naquite (iron monosilicide), +1% biaxial strain in the (111) plane | GW (G₀W₀@PBE) | calculated bandgap 0.29 eV [measured: unstrained FeSi (cubic, P213): band gap = 0.06 eV (approximate, below 100 K; gap closes at higher temperature)]
CdHgSSe (R3m), -3% biaxial strain in the (0001) plane | Stillinger-Weber (force field) | volume 25.4 Å³/atom
SiO2 (P6222), +1.6% biaxial strain in the (10-10) plane | DFT-PBE | volume 14.2 Å³/atom [measured: unstrained SiO2 (P6222): volume = 13.23 Å³/atom (diffraction)]
wurtzite Si₀.₅Ge₀.₅ (P6₃mc, No. 186) | MACE-MPA-0 (machine-learned potential) | volume 21.9 Å³/atom
wurtzite indium(III) nitride, -0.75% biaxial strain in the (10-10) plane | PET-MAD-S 1.6+D3(BJ) (machine-learned potential) | volume 15.3 Å³/atom [measured: unstrained InN (P63mc): volume = 15.39 Å³/atom (diffraction)]
R-niobia | PBE+D2 (remark: doubtful: it includes the strain energy of another functional's geometry) | formation energy -2.66 eV atom⁻¹ [measured: Nb2O5 (phase not stated): formation enthalpy = -463.2 kcal/mol (298 K)]
GeBiSbTe4 (R3m), +2% biaxial strain in the (0001) plane | DFT-PBEsol | ε_⊥ (normal to the (0001) plane) -2.291 %
HfGeO4 (C2/m) | DFT-PBEsol (remark: doubtful) | directionally averaged hole effective mass (harmonic mean) 2.248 m_e